DFT results

ScInGaN3 (Cm), biaxially strained by +0.8% in the (100) plane | PBEsol | computed band-gap energy: 1.37 eV
titanium monosilicide (TiSi) (Cmmm), biaxially strained by +2% in the (001) plane | SCAN | cell volume per atom: 14.9 Å3/atom
InAlN2 (P3m1), P = 10 GPa | PBE+D3(BJ) | cell volume per atom: 12.3 Å3/atom
beta-tin selenide (Cmcm) | HSE06@PBE | computed lowest direct bandgap: 0.645 eV; vs experiment: SnSe (orthorhombic (GeS-type, Pnma)): smallest direct gap = 1.07 eV (single crystal, 20 K, photoreflectance)
NiCuZn2 (Pmmm), biaxially strained by -2.4% in the (010) plane | PET-OMat-S (machine-learned potential) | E_strained − E_unstrained: 3.074 meV/atom | mean in-plane stress σ∥ (positive = tensile): -1.999 GPa
CdSn3O4, nanosheet, uniaxially strained in-plane by -2%, normal to a shortest lattice vector | MACE-MPA-0 (machine-learned potential) | E_strained − E_unstrained: 2.667 meV/atom | σ2D (uniaxial, tensile positive): -1.098 N/m
MnBi2Se4 (R-3m) | rev-vdW-DF2 | net spin moment: 0.71 μB per atom
InGa2P3 (I-4m2), biaxially strained by +0.75% in the (110) plane | PBEsol | E_strained − E_unstrained: 0.841 meV/atom | mean in-plane stress σ∥ (positive = tensile): 0.883 GPa
L12 FeNi3 | PBE | density of states within about 0.2 eV of the Fermi energy: 0.772 states/eV per atom | average vF: 2.850 10⁵ m/s | electron spin polarization in an energy window around EF: -60.19 % | modulus of rigidity (Hill average): 94.95 GPa | VRH-averaged elastic modulus E: 244.9 GPa | elastic stiffness coefficient c11: 275.1 GPa; vs experiment: C11 = 246 GPa (298 K)
SnReS2Se2 (P3m1), biaxially strained by -2% in the (0001) plane | PBE+D3(BJ) | density of states within about 0.4 eV of the Fermi energy: 0.565 states/eV per atom | E_strained − E_unstrained: 9.043 meV/atom | mean in-plane stress σ∥ (positive = tensile): -2.838 GPa
Ag2ClBr (Fd-3m) | PBE+D3(BJ) (remark: doubtful: it includes the strain energy of another functional's geometry) | energy relative to the R-3m ordering: 0.040 meV/atom
YScLa2O6 (P2_1/c) | MACE-MPA-0 (machine-learned potential) (remark: without LO-TO splitting) | highest phonon wavenumber at q = 0 (without LO–TO splitting): 599 cm^-1
stannous sulfate (SnSO4), nanosheet, +1% equibiaxial in-plane strain | HSE06@PBE | computed band-gap energy: 5.53 eV
InGaNSb (P3m1) | LDA (remark: doubtful) | average vF: 3.998 10⁵ m/s
cubic Laves phase LuAl2 (Fd-3m) | r2SCAN | bulk modulus: 91 GPa
MoSSe (P3m1) | HSE03 | computed band-gap energy: 0.45 eV; vs experiment: MoSSe (P3m1): optical gap = 1.68 eV (film, 1 layer, photoluminescence)
Ta2Si3C5 (P3m1) | PBE | computed band-gap energy: 0.00 eV
Mo2Ru3 (R-3m), biaxially strained by +1% in the (10-10) plane | SevenNet-0 (machine-learned potential) | E_strained − E_unstrained: -1.779 meV/atom | mean in-plane stress σ∥ (positive = tensile): -0.379 GPa
scandium nitride (ScN) (Fm-3m), P = 16 GPa | PET-OMat-S (machine-learned potential) | cell volume per atom: 10.7 Å3/atom; vs experiment: ScN (Fm-3m) at ambient pressure: volume = 11.46 Å³/atom (diffraction)
TiMo2ReS8 (P3m1), biaxially strained by +3% in the (0001) plane | r2SCAN | net spin moment: 0.06 μB per atom
Li2NiW2O8 (P-1), biaxially strained by -1.5% in the (010) plane | PBEsol | largest local spin magnetic moment μ_spin: 1.510 Bohr magnetons | E_strained − E_unstrained: 3.898 meV/atom | mean in-plane stress σ∥ (positive = tensile): -3.617 GPa; vs experiment: Li2NiW2O8 (P-1): ordered moment = 1.8 μB (for Ni, at 1.5 K, by neutron diffraction, on a powder)
Sr2RuSnO6 (P4/mmm) | vdW-DF-cx (remark: doubtful) | E_f: -2.26 eV per atom
AlBN2 (P-3m1) | LDA | cell volume per atom: 11.4 Å3/atom
Ag4InBi (P-6m2), at 8 GPa | PBE | density of states within about 0.2 eV of the Fermi energy: 0.296 states/eV per atom
PbHgSeTe (P3m1) | HSEsol (remark: doubtful: the step to a band edge, which was taken from another method's bands, may not hold here) | computed lowest direct bandgap: 0.608 eV
half-Heusler MgNiBi (F-43m), P = 1 GPa | LDA | density of states within about 0.2 eV of the Fermi energy: 0.485 states/eV per atom | average vF: 6.597 10⁵ m/s
MnNiSeTe (P3m1) | PET-OMat-S (machine-learned potential) | cell volume per atom: 18.8 Å3/atom
Ge2SiN4 (P2_1/m), biaxially strained by -1.6% in the (010) plane | PBE | mean in-plane stress σ∥ (positive = tensile): -7.224 GPa
Ge5Si3 (P3m1), uniaxially strained by -1% along [11-20] | GFN1-xTB (tight binding) | computed band-gap energy: 0.18 eV
Sn3In2O6 (I4/mmm), on the lattice of Pb3In2O6 | HSE06 | computed band-gap energy: 0.86 eV
cesium hafnium chloride (Cs2HfCl6) (Fm-3m) | PBE (remark: doubtful) | electron effective mass m*: 2.27 m0
V3PdZn8 (P4/mmm) | MACE-MPA-0 (machine-learned potential) (remark: not the ground state) | E_f: -0.06 eV per atom